Within PET-OMAD-S (machine-learned potential), orthorhombic ordered W0.75Mo0.25N (Fdd2) is found to have a bulk elastic modulus of 350 GPa.

Within HSE06+D3, Ga3Se2S (P3m1) (-1.5% biaxial strain in the (0001) plane) is found to have a perpendicular strain ε⊥ along the (0001) normal of 0.776 %.

hexagonal Sn2Rh3Ba (P6/mmm) (-3% biaxial strain in the (11-20) plane) was studied in r2SCAN, where its half-trace of the in-plane stress tensor (compression negative) equals -7.856 GPa.

TiMnGaC (P-6m2) was studied in TM (remark: doubtful: it includes the strain energy of another functional's geometry), where its formation energy equals -0.5 eV atom⁻¹.

Within r2SCAN, rhombohedral Bi2CaHg2Na2 (R-3m) is found to have a volume of 30 A^3/atom.

orthorhombic NiPt3Co4 (Immm) was studied in SevenNet-l3i5 (machine-learned potential), where its volume equals 13 A^3/atom.

Within SCAN, CrVO4-type PVO4 (Cmcm) (spins up-down-up-down) is found to have a maximum local spin moment of 1.833 Bohr magnetons and an E − E(FM start) of -26.66 meV per V atom. Experimentally, PVO4 (Cmcm) has an ordered moment of 0.8 μB (for V, at 2 K, by neutron diffraction, on a powder).

Al8As7Sb (I-42m) was studied in SOGGA, where its volume equals 23 A^3/atom.

tetragonal AlCu3Te4 (I-42m) was studied in r2SCAN, where its volume equals 26 A^3/atom.

trigonal ZnPt2Ge2 (P-3m1) (at 4 GPa) was studied in rev-vdW-DF2, where its calculated Eg equals 0.0 eV.

Sc4InAl2N7 (R-3m) was studied in SevenNet-0+D3(BJ) (machine-learned potential), where its elastic stiffness c44 equals 119.2 GPa, its VRH Poisson's ratio equals 0.302, its speed of sound (longitudinal, polycrystalline) equals 8.770 km/s, its shear sound speed (polycrystalline) equals 4.671 km/s and its elastic-constant Debye temperature TD equals 709.7 K.

V5In4 (I4/mmm) was studied in PBEsol, where its formation energy equals 0.2 eV atom⁻¹.